{"compound": "stannite Cu2ZnGeSe4", "space_group": "I-42m", "measured": "volume 21.73 Å³/atom (diffraction)", "method": "r2SCAN", "cell volume per atom [Å³/atom]": 22}